First-principles data

compound	symmetry	case	experimental value	functional	remark	result
zirconium ruthenium phosphide	Pnma	+1% uniaxial strain along [001], other dimensions held	-	r²SCAN	-	density of states within about 0.4 eV of the Fermi level 0.528 states/eV per atom; energy relative to the unstrained cell 1.812 meV/atom; uniaxial stress, positive in tension 3.628 GPa
ZnMn2Se4	Fd-3m	+1.2% biaxial strain in the (001) plane	-	GGA-PBE	-	density of states within about 0.4 eV of the Fermi level 0.437 states/eV per atom; spin polarisation near the Fermi level 62.69 %; largest spin moment on one atom 3.775 μB; energy relative to the unstrained cell 0.838 meV/atom; mean in-plane stress, positive in tension 0.575 GPa
β-BiI	C2/m	+1.5% uniaxial strain along [100]	BiI (C2/m): electron mass = 0.15 m_e (2.6e+18 carriers per cm³, in the basal plane, Shubnikov-de Haas cyclotron mass)	r2SCAN+D3(BJ)	-	mean electron effective mass 0.21 electron masses
GdYO3	P3m1	-	-	DFT-LDA	-	density 7.404 g/cm³; mean distance to the nearest neighbour 2.261 Å; lattice constant a 3.647 Å; lattice constant c 5.729 Å; mean distance from the Gd site to its 7 nearest neighbours 2.362 Å
In2Ga3P2As3	Imm2	-4.5% uniaxial strain along [001]	-	GGA-PBEsol	-	hole mass (harmonic mean over directions) 0.092 m_e; energy relative to the unstrained cell 10.10 meV/atom; uniaxial stress, positive in tension -2.826 GPa
RuCoPtRh	P4mm	-	-	SevenNet-0 (machine-learned potential)	-	lowest optical phonon at the zone centre (negative if imaginary) 38.40 cm⁻¹
HfTaS3Se	P3m1	-1.5% uniaxial strain along [1-100]	-	PBE+D3(BJ)	-	density of states within about 0.2 eV of the Fermi level 0.357 states/eV per atom; energy relative to the unstrained cell 1.957 meV/atom; uniaxial stress, positive in tension -2.095 GPa
zirconium trichloride	P63/mcm	+0.75% uniaxial strain along [1-100]	unstrained ZrCl3 (C2/m): volume = 40.84 Å³/atom (diffraction)	DFT-LDA	-	volume 24.0 Å³ per atom
barium sulphide	P63/mmc	started as NiAs type	BaS (rock salt, Fm-3m): band gap = 3.78 eV (indirect)	HSE	-	computed band gap 3.24 eV
rhombohedral bismuth	R-3m	-	density = 9750 kg/m³ (at STP), a = 4.546, c = 11.862 Å (hexagonal axes, 298 K, asymmetric X-ray film method)	GGA-PBE	-	density 9.436 g/cm³; mean distance to the nearest neighbour 3.106 Å; lattice constant a 4.583 Å; lattice constant c 12.13 Å; mean distance from the Bi site to its 3 nearest neighbours 3.106 Å
wurtzite AlSb	P63mc	-	AlSb (F-43m): Knoop hardness = 4 GPa, longitudinal speed of sound = 4.91 km/s, transverse speed of sound = 2.84 km/s; AlSb (zincblende, F-43m): Poisson's ratio = 0.33	GGA-PBEsol	-	elastic constant C33 111.2 GPa; elastic constant C44 22.73 GPa; Poisson's ratio (Hill average) 0.277; Vickers hardness (empirical estimate) 4.283 GPa; longitudinal speed of sound in a polycrystal 4.657 km/s; transverse speed of sound in a polycrystal 2.585 km/s
MgZn3S4	P3m1	+1.5% biaxial strain in the (0001) plane, other dimensions held	-	PET-OMat-S (machine-learned potential)	without LO-TO splitting	highest zone-center phonon frequency 367 cm⁻¹
MnFe4Pd2Ni3	P4mm	-	-	GGA-PBEsol	-	density of states within about 0.2 eV of the Fermi level 0.793 states/eV per atom; spin polarisation near the Fermi level -51.20 %; largest spin moment on one atom 3.354 μB
Ba2OI2	Ibam	-	-	DFT-LDA	-	computed smallest direct gap 2.886 eV
Cs2AuMnCl6	P-3m1	-	-	GGA-PBEsol	doubtful: it includes the strain energy of another functional's geometry	formation energy -1.22 eV per atom
CuZrWO6	P42nm	+2% biaxial strain in the (110) plane	-	GGA-PBE	-	largest spin moment on one atom 0.771 μB
InGaN2	P3m1	P3m1 order with 25% unlike pairs	-	GGA-PBEsol	-	volume 13.4 Å³ per atom
Ga3AlO6	R3	-	Al0.5Ga1.5O3 (alloy, monoclinic beta, C2/m): band gap = 5.15 eV (film, XPS energy loss onset)	HSE	-	computed smallest direct gap 4.928 eV
Na3Ag2	P4/mmm	at 4 GPa	-	GGA-PBEsol	-	change in volume -14.55 %
MgCdZnO3	P3m1	-	-	MACE-MPA-0 (machine-learned potential)	-	bulk modulus 146 GPa
TaCr2MoCN3	P3m1	-	-	GGA-PBEsol	-	density of states at the Fermi level 0.379 states/eV per atom
tetragonal tungstic oxide	P4/nmm	+1.6% biaxial strain in the (001) plane	unstrained WO3 (P4/nmm): volume = 13.83 Å³/atom (diffraction)	PET-MAD-S 1.6 (machine-learned potential)	-	volume 14.1 Å³ per atom
GeY2Sb2Te7	P3m1	+1.5% biaxial strain in the (0001) plane	-	HSE06@PBE	-	computed band gap 0.72 eV
LiPS2	P-3m1	-	-	DFT-LDA	doubtful: it includes the strain energy of another functional's geometry	formation energy -0.69 eV per atom
Pd2Au2In3Sn	Amm2	-	-	MACE-MPA-0 (machine-learned potential)	without LO-TO splitting	highest zone-center phonon frequency 141 cm⁻¹
GeSiO4	C2	+2.4% biaxial strain in the (001) plane	-	PBE0@PBE	-	computed smallest direct gap 7.021 eV
Fe2InP	P21	-1.6% biaxial strain in the (100) plane	-	GGA-PBEsol	-	lattice constant a 4.618 Å; lattice constant b 4.626 Å; lattice constant c 5.011 Å; density 8.015 g/cm³; mean distance to the nearest neighbour 2.271 Å; shortest distance from Fe to its first shell of neighbours 2.157 Å
ScInGa2O6	R3	-	-	DFT-LDA	-	computed band gap 2.88 eV
Ti3C2Si MAX phase	-	-1.6% biaxial strain in the (0001) plane	-	r²SCAN	-	density of states within about 0.4 eV of the Fermi level 0.304 states/eV per atom
LiPb2O6I	Fm-3m	+3% biaxial strain in the (111) plane	-	PET-MAD-S 1.6 (machine-learned potential)	-	volume 13.4 Å³ per atom
Ba3ZrSn2O9	Pmmm	on the lattice of Pb3ZrSn2O9	-	vdW-DF-cx	-	computed smallest direct gap 1.530 eV
In2Al2As3Sb	R3m	-	-	SevenNet-0 (machine-learned potential)	-	lowest optical phonon at the zone centre (negative if imaginary) 35.19 cm⁻¹